Simulation summary

Compound  Space group  Case  Method  Result  experimental value
W2ZnY2Pb2O12  R-3  +1% biaxial strain in the (0001) plane  PBE0  calculated smallest direct gap 4.457 eV  -
LuSF  P4/nmm  -  B3PW91  calculated smallest direct gap 2.778 eV  -
C6H6F8O6  C2/c  at 2 GPa  r²SCAN+D3(BJ)  calculated smallest direct gap 5.304 eV  -
Sr2LuBiO6  C2/m  -  RS-DDH  calculated smallest direct gap 4.356 eV  -
SnMgAg2S4  Ama2  -  GGA-PBEsol  calculated smallest direct gap 0.254 eV  -
RhLiSe2  P-3m1  -  PBE0  calculated smallest direct gap 2.349 eV  -
TaBiBa2O6  Pmm2  -  PBE0  calculated smallest direct gap 3.988 eV  TaBiBa2O6 (R-3): band gap = 3.2 eV (film, 40 nm, optical absorption)
Cd2PbSTe2  Imm2  +1.5% biaxial strain in the (001) plane, other dimensions held  DD-PBE0  calculated smallest direct gap 1.809 eV  -
GeSi5  C222  -1.5% biaxial strain in the (001) plane  HSE  calculated smallest direct gap 1.054 eV; hole mass (harmonic mean over directions) 0.206 m_e; energy relative to the unstrained cell 5.439 meV/atom; mean in-plane stress, positive in tension -2.825 GPa  -
Cs3SO4F  I4/mcm  -  HSE12s  calculated smallest direct gap 7.326 eV  -
cubic AlAs  -  -1% biaxial strain in the (001) plane  GW (G0W0 from PBE)  calculated smallest direct gap 2.756 eV  unstrained AlAs (zincblende, F-43m): smallest direct gap = 3.03 eV (300 K, excitonic gap, photoluminescence)
ordered Ga0.5Al2.5BN4  P3m1  -  GGA-PBEsol  calculated smallest direct gap 3.412 eV  -
ordered In0.5Ga0.5P  P3m1  -  HSE  calculated smallest direct gap 1.336 eV; hole mass (harmonic mean over directions) 0.287 m_e  In0.5Ga0.5P (alloy, F-43m): band gap = 1.98 eV
β-Mg2P2O7  -  -  r²SCAN  calculated smallest direct gap 6.633 eV  -
B7N2P2As3  Cm  -  RS-DDH  calculated smallest direct gap 1.764 eV  -
In4PSb3  I-42m  -  HSE  calculated smallest direct gap 0.455 eV  -
ordered Sn0.75Ge0.25O2  Pmmm  -1% biaxial strain in the (010) plane  HSE06@PBE  calculated smallest direct gap 2.809 eV  -
ScO2  C2/m  -1.2% biaxial strain in the (001) plane  HSE12  calculated smallest direct gap 5.946 eV; energy relative to the unstrained cell 3.261 meV/atom; mean in-plane stress, positive in tension -4.248 GPa  -
Li2ZnSnS4  Pc  -  HSE06@PBE  calculated smallest direct gap 3.333 eV  band gap = 2.87 eV (powder, diffuse reflectance)
VTlF8  Amm2  +2% uniaxial strain along [001], other dimensions held  M06-SX  calculated smallest direct gap 4.716 eV  -
CsRbK2Pt2Te4  C2  -0.5% biaxial strain in the (010) plane  HSE  calculated smallest direct gap 2.162 eV; energy relative to the unstrained cell 0.369 meV/atom; mean in-plane stress, positive in tension -0.338 GPa  -
C4H3BrN2  P21/c  at 2 GPa  DD-r²SCANH  calculated smallest direct gap 5.621 eV  -
CsLuCl2Br2  R3m  at 2 GPa  HSE06@PBE  calculated smallest direct gap 5.895 eV  -
C2Cl4N3P  Cmcm  at 2 GPa  HSE06+D3(BJ)  calculated smallest direct gap 4.704 eV  -
Cd3Hg2SSe4  R3m  -  HSE  calculated smallest direct gap 0.579 eV  -
PbI2  Pnma  -  PBEsol+SOC  calculated smallest direct gap 1.579 eV  PbI2 (P-3m1): band gap = 2.55 eV
ZnAs2Te  R3m  -  HSE06+D3  calculated smallest direct gap 1.125 eV; hole mass (harmonic mean over directions) 0.254 m_e  -
Al5N3PAs  Imm2  -0.5% biaxial strain in the (010) plane  HSE  calculated smallest direct gap 0.950 eV  -
ScSCl  R3m  -  DFT-LDA  calculated smallest direct gap 2.570 eV  -
ordered Cd2Ge0.5Si0.5O4  P2/m  +2.4% biaxial strain in the (010) plane, other dimensions held  PBE0-1/3  calculated smallest direct gap 3.510 eV  -
CrSi2  Fddd  +1.12% shear strain between [010] and [100]  PBE0-1/3  calculated smallest direct gap 2.224 eV; median energy of the optical transitions 5.317 eV  unstrained CrSi2 (P6222): smallest direct gap = 0.67 eV (optical absorption)
RbAgSiCl6  P312  at 1 GPa  HSE  calculated smallest direct gap 4.333 eV; median energy of the optical transitions 11.09 eV  -